First-principles data

geikielite (TiMgO3) in R-3 by r²SCAN -> elastic constant C33 283.1 GPa, elastic constant C44 85.72 GPa, VRH Poisson's ratio 0.274, polycrystalline longitudinal elastic wave velocity v_l 8.854 km/s, speed of sound (shear waves, polycrystal) 4.940 km/s, elastic-constant Debye temperature T_D 754.3 K [measured: longitudinal speed of sound 8.38 km/s (ilmenite structure, polycrystal), transverse speed of sound 4.49 km/s (ilmenite structure, polycrystal), Debye temperature 687 K (from elastic constants, from the density and sound velocities measured by Liebermann)]
wurtzite AlN in P63mc, +1% uniaxial strain along [0001] by PBEsol -> softest optical mode frequency at q = 0 (negative if unstable) 233.2 1/cm
Pb2ZrTiO6 in P4/mmm by PBE -> calculated bandgap energy 1.6 eV
Ti2N in R-3m by PET-MAD-S 1.6 (machine-learned potential) -> softest optical mode frequency at q = 0 (negative if unstable) 232.9 1/cm
SnTi2Ba3O9 in Pmm2, +4.5% uniaxial strain along [010] by revTPSS -> calculated minimum direct band gap 2.694 eV
Mo2NbZrN4 in P2/m, +0.75% biaxial strain in the (001) plane by r²SCAN -> average volume per atom 11 Å³ per atom
Mg3SeTe2 in Imm2 by MACE-MPA-0 (machine-learned potential) -> Hill shear modulus 14.13 GPa, E_Hill 37.96 GPa, VRH Poisson's ratio 0.344, polycrystalline longitudinal elastic wave velocity v_l 4.077 km/s, speed of sound (shear waves, polycrystal) 1.990 km/s, elastic-constant Debye temperature T_D 210.6 K
Zn3SSeTe in P3m1 by r²SCAN -> average volume per atom 24 Å³ per atom